DFT results

According to r2SCAN, LaCd₂ in P6/mmm, #191 has a formation energy of -0.42 eV atom⁻¹.
According to r2SCAN, Ba3LaIr in P4/mmm has an intermediate-to-maximum principal plasma frequency ratio of 0.78, a flat-surface solar absorptance of 47 %, a light transmittance τv of a layer of thickness 10 nm under daylight illumination of 39 %, a LSPR quality factor −ε′/ε″ (λ = 633 nm) of 0.29, a reflectance at 633 nm of 53 % and a variation of reflectance R with polarisation at 633 nm of 2 points.
At the r²SCAN+rVV10 level, RbTl2LaSeS2 in P21/m shows a formation energy of -1.40 eV atom⁻¹.
At the r2SCAN level, SmPd4Ag4 in I4/mmm (remark: 4f moments left out) shows a net magnetic moment μ of 0.00 μ_B/atom.
According to r²SCAN+U, nickel tellurite (NiTeO₃) in Pnma, #62 has a formation energy of -1.18 eV atom⁻¹.
According to r²SCAN+U, iron(II) oxide (FeO) in Immm, #71 has a volume of 10.2 A^3/atom. Measurements on FeO (R-3m) find a volume of 10.04 Å³/atom (12 K, diffraction).
At the HSE06 level, PbLuCuSe₃ in Pnma, #62 shows a net magnetic moment μ of 0.00 μ_B/atom.
At the r2SCAN level, Ca₄ZnSi₇ in C2, #5 shows a ρ of 2.87 g/cc, an energy relative to competing phases of 21 meV/atom, an E_coh per atom of 3.98 eV atom⁻¹ and a density of states at the Fermi energy of 0.25 per eV per atom.
At the r2SCAN level, YAu2Al2 in P4/nmm shows a ρ of 9.18 g/cc, an energy relative to competing phases of -27 meV/atom, an E_coh per atom of 4.41 eV atom⁻¹ and a density of states at the Fermi energy of 0.40 per eV per atom.
According to r2SCAN, Ca8Mg2NiPt in P-4m2 has a ρ of 2.79 g/cc, an energy relative to competing phases of 22 meV/atom, an E_coh per atom of 2.78 eV atom⁻¹ and a density of states at the Fermi energy of 0.74 per eV per atom.
According to r²SCAN+rVV10, Cs6InSb3 in P21/m has a modulus of rigidity of 8 GPa and a Young's modulus of 20 GPa.
At the strained cells' levels (r²SCAN, without spin-orbit coupling) level, Ag₂MgSnTe₄ in I4̄, #82 (temperature: 900, bands: hse06, carriers: electrons, doping: 19) shows a deformation potential constant E1 for electrons of 3.9 eV.
According to r2SCAN, CaB₃C₃ in R32, #155 has a volume of 11.9 A^3/atom.
According to r2SCAN, YSbSe in P4/nmm has a ρ of 6.30 g/cc, an energy relative to competing phases of 8 meV/atom, an E_coh per atom of 4.59 eV atom⁻¹ and a density of states at the Fermi energy of 0.07 per eV per atom.
According to r²SCAN+rVV10, tungsten dioxide (WO₂) in P6₃/mmc, #194 has a modulus of rigidity of 70 GPa and a Young's modulus of 175 GPa.
At the r²SCAN0 level, Ca₂Hf₃O₈ in C2/m, #12 shows a volume of 14.0 A^3/atom.